Calculated properties

* ScCoTe (F-43m): the RPA on a second structure type (on r²SCAN's orbitals) relative energy of the PbFCl-type form by the RPA 233 meV per atom, absolute RPA energy difference from the PbFCl-type form 233 meV per atom
* Te (I422): HSE06 hybrid DFT calculated least direct gap 1.61 eV, calculated band gap with spin-orbit coupling 1.36 eV; vs lab value: Te (P3121): band gap = 0.34 eV (300 K); Te (P3221): band gap = 0.33 eV
* Al4SiC4 (Pnma), compare: mixture: DFT (PBEsol) volume in PBEsol 11.19 Å³ per atom, formation energy in PBEsol -0.103 eV per atom; vs lab value: Al4SiC4 (P63mc): volume = 11.20 Å³/atom (298 K, diffraction)
* YSc(PO4)2 (I-4m2): G0W0 with spin-orbit coupling calculated band gap 7.72 eV
* ZnCuFe (P4/nmm): r2SCAN meta-GGA magnetic moment 0.00 μB per atom
* TiNb2C3 (C2/m), (131) surface: r2SCAN meta-GGA work function 3.62 eV
* ScNa3F6 (P21/c): r²SCAN+rVV10 magnetic moment 0.00 μB per atom
* MnSc6Sb2 (P-62m): r2SCAN meta-GGA formation energy -0.65 eV per atom
* Ni4Ti3As4 (P-43m): r2SCAN meta-GGA shear modulus 73 GPa, Young's modulus 188 GPa
* α-quartz BeF2 (P3121): HSE06 hybrid DFT calculated band gap 10.91 eV
* GaNiLa2 (Amm2), no spin: r2SCAN meta-GGA volume 25.1 Å³ per atom
* MnLiRb2H6 (20-21) (P-3m1): r2SCAN meta-GGA (remark: may be polar) surface energy 0.40 J/m²